Simulation summary

* HfZrCo2Pt2Zn2 (space group P-4m2, #115): PBEsol ρ_calc 12.75 g/cc, average nearest-neighbor distance ⟨d_NN⟩ 2.675 Å, a-axis length 4.370 Å, c-axis lattice parameter 6.195 Å, average Pt-site bond length (8 nearest neighbors) 2.678 Å
* HfPdRuGa (space group F-43m): r²SCAN ρ_calc 12.10 g/cc, average nearest-neighbor distance ⟨d_NN⟩ 2.728 Å, a-axis length 6.300 Å, average Ru-site bond length (8 nearest neighbors) 2.728 Å
* AlAu3O6 (space group P-1, #2): r²SCAN ρ_calc 9.681 g/cc, average nearest-neighbor distance ⟨d_NN⟩ 1.927 Å, a-axis length 4.392 Å, unit-cell parameter b 5.487 Å, c-axis lattice parameter 5.487 Å, average Al-site bond length (6 nearest neighbors) 1.903 Å
* IrPt6Ag3 (space group P3m1, #156): r²SCAN ρ_calc 17.87 g/cc, average nearest-neighbor distance ⟨d_NN⟩ 2.759 Å, a-axis length 2.763 Å, c-axis lattice parameter 23.70 Å, average Ir-site bond length (12 nearest neighbors) 2.758 Å
* AlB4Sb3As2 (space group R3m): r²SCAN ρ_calc 5.341 g/cc, average nearest-neighbor distance ⟨d_NN⟩ 2.228 Å, a-axis length 3.674 Å, c-axis lattice parameter 46.69 Å, mean radius of the first coordination shell around the antimony site 2.265 Å
* Ca4Ni4Cd (space group C2/m): r²SCAN ρ_calc 4.456 g/cc, average nearest-neighbor distance ⟨d_NN⟩ 2.610 Å, a-axis length 10.30 Å, unit-cell parameter b 4.293 Å, c-axis lattice parameter 9.048 Å, conventional-cell β 109.1 deg
* double perovskite Ba2MgMoO6: HSE06 ρ_calc 6.191 g/cc, average nearest-neighbor distance ⟨d_NN⟩ 2.124 Å, a-axis length 8.076 Å, average Mg-site bond length (6 nearest neighbors) 2.123 Å [measured: a = 8.084 Å]
* TiCu2Al (space group P4/mmm), P4/mmm order with 67% unlike pairs: r²SCAN ρ_calc 6.125 g/cc, average nearest-neighbor distance ⟨d_NN⟩ 2.629 Å
* ordered Hf0.75Ti0.25Se2 (space group R-3m, #166): r2SCAN+D3(BJ) ρ_calc 6.732 g/cc, average nearest-neighbor distance ⟨d_NN⟩ 2.613 Å, a-axis length 7.403 Å, c-axis lattice parameter 18.94 Å, average Se-site bond length (3 nearest neighbors) 2.636 Å
* Co4PtGe4 (space group I4/mmm, #139): PBEsol ρ_calc 10.46 g/cc, average nearest-neighbor distance ⟨d_NN⟩ 2.488 Å, a-axis length 7.901 Å, c-axis lattice parameter 3.671 Å, average Ge-site bond length (12 nearest neighbors) 2.643 Å
* BiSbSe3 (space group C2/m): PBEsol ρ_calc 7.008 g/cc, average nearest-neighbor distance ⟨d_NN⟩ 2.696 Å, a-axis length 17.46 Å, unit-cell parameter b 4.066 Å, c-axis lattice parameter 7.670 Å, conventional-cell β 98.84 deg
* TaCrW2C3 (space group R3m, #160): r²SCAN ρ_calc 13.79 g/cc, average nearest-neighbor distance ⟨d_NN⟩ 2.090 Å, a-axis length 3.042 Å, c-axis lattice parameter 28.71 Å, average Cr-site bond length (3 nearest neighbors) 1.929 Å
* Mn2Ni2Au (space group P4/mbm, #127): PBEsol ρ_calc 11.07 g/cc, average nearest-neighbor distance ⟨d_NN⟩ 2.461 Å, a-axis length 6.806 Å, c-axis lattice parameter 2.747 Å, average Mn-site bond length (6 nearest neighbors) 2.431 Å
* Ir2CoCuAl2 (space group P4mm): PBEsol ρ_calc 12.40 g/cc, average nearest-neighbor distance ⟨d_NN⟩ 2.511 Å, a-axis length 2.937 Å, c-axis lattice parameter 17.42 Å, average Co-site bond length (14 nearest neighbors) 2.655 Å
* Mg2BeCd2HgSe6 (space group Pm, #6): r²SCAN ρ_calc 5.116 g/cc, average nearest-neighbor distance ⟨d_NN⟩ 2.479 Å, a-axis length 7.238 Å, unit-cell parameter b 4.169 Å, c-axis lattice parameter 10.29 Å, conventional-cell β 90.19 deg
* Nb3ReS8 (space group P-6m2): r2SCAN+D3(BJ) ρ_calc 5.253 g/cc, average nearest-neighbor distance ⟨d_NN⟩ 2.447 Å, a-axis length 3.309 Å, c-axis lattice parameter 24.05 Å, average Nb-site bond length (6 nearest neighbors) 2.464 Å
* C6H6Br2As2O (space group P-1, #2): rVV10 ρ_calc 2.671 g/cc, average nearest-neighbor distance ⟨d_NN⟩ 1.423 Å, unit-cell parameter b 8.701 Å, c-axis lattice parameter 8.886 Å, average As-site bond length (2 nearest neighbors) 1.743 Å
* PbFCl-type bismuth oxybromide: HSE06+D3 ρ_calc 7.847 g/cc, average nearest-neighbor distance ⟨d_NN⟩ 2.599 Å, a-axis length 3.897 Å, c-axis lattice parameter 8.498 Å, average Bi-site bond length (4 nearest neighbors) 2.313 Å [measured: density 8.08 g/cm³ (288 K), a = 3.915, c = 8.076 Å (tetragonal)]
* BaCo2Si (space group Pmmn, #59): r²SCAN ρ_calc 5.644 g/cc, average nearest-neighbor distance ⟨d_NN⟩ 2.529 Å, a-axis length 4.091 Å, unit-cell parameter b 6.787 Å, c-axis lattice parameter 6.003 Å, average Co-site bond length (6 nearest neighbors) 2.374 Å
* BiNiO3 (bismuth nickelate) (space group Pm-3m, #221): r²SCAN ρ_calc 9.692 g/cc, average nearest-neighbor distance ⟨d_NN⟩ 2.048 Å, a-axis length 3.782 Å, minimum Bi–neighbor distance d_min 2.674 Å
* Sr4PbTe5 (space group I4/mmm): r²SCAN ρ_calc 5.328 g/cc, average nearest-neighbor distance ⟨d_NN⟩ 3.323 Å, a-axis length 4.720 Å, c-axis lattice parameter 33.45 Å, average Te-site bond length (6 nearest neighbors) 3.340 Å
* FrLiHgS2 (space group I-4m2, #119): HSE06 ρ_calc 6.124 g/cc, average nearest-neighbor distance ⟨d_NN⟩ 2.812 Å, a-axis length 4.292 Å, c-axis lattice parameter 14.56 Å, average S-site bond length (4 nearest neighbors) 2.575 Å
* Cd6Se5Te (space group P-3m1, #164): r²SCAN ρ_calc 6.942 g/cc, average nearest-neighbor distance ⟨d_NN⟩ 2.857 Å, a-axis length 4.060 Å, c-axis lattice parameter 20.06 Å, average Cd-site bond length (6 nearest neighbors) 2.880 Å
* BaSrSn2Cl12 (space group R-3m): PBEsol ρ_calc 2.837 g/cc, average nearest-neighbor distance ⟨d_NN⟩ 2.522 Å, a-axis length 10.90 Å, c-axis lattice parameter 15.14 Å, mean radius of the first coordination shell around the chlorine site 2.449 Å